LiMg10O9(OH)F2 [#166] by HSE06 -> calculated least direct gap 6.41 eV
ordered Mg0.5Zn0.5O [#227] by HSE06 -> calculated least direct gap 4.67 eV, density 5.31 g/cm³; vs experiment: Mg0.5Zn0.5O (alloy, P63mc): band gap 4.5 eV (film)
Zn2NiO4 [P4122] by HSE06 -> calculated least direct gap 2.34 eV
KCuZnTiSe3S [#40] by HSE06 -> calculated least direct gap 2.49 eV
Sc2SeS2 [Immm] by HSE06 -> calculated least direct gap 2.58 eV
Sc2Al2C3 [R-3m] by HSE06 -> calculated least direct gap 1.34 eV
Li2Mo3Se4 [#1] by HSE06 -> calculated least direct gap 2.10 eV, calculated band gap with spin-orbit coupling 2.02 eV
HgV2O6 [Pbca] by HSE06 -> calculated least direct gap 3.45 eV
BiRhO3 [#87] by HSE06 -> calculated least direct gap 1.52 eV
NaLiO [#194] by HSE06 -> calculated least direct gap 4.83 eV
KBiO3 [#167], treated as non-magnetic by r2SCAN+rVV10 -> calculated least direct gap 1.91 eV
Li2CaAl4Te8 [#81] by HSE06 -> calculated least direct gap 2.90 eV
LiCuCdSiSe2S2 [#7] by HSE06 -> calculated least direct gap 2.39 eV, calculated band gap with spin-orbit coupling 2.37 eV
NaTaTe2 [#194] by HSE06 -> calculated least direct gap 1.13 eV, calculated band gap with spin-orbit coupling 0.58 eV
Cu2Ge2WSe4S4 [P-42m] by HSE06 -> calculated least direct gap 1.76 eV, calculated band gap with spin-orbit coupling 1.47 eV
Ag6Al5Si6BO24 [#1] by HSE06 -> calculated least direct gap 4.02 eV, calculated band gap with spin-orbit coupling 3.95 eV, density 4.15 g/cm³, energy above competing phases 17 meV/atom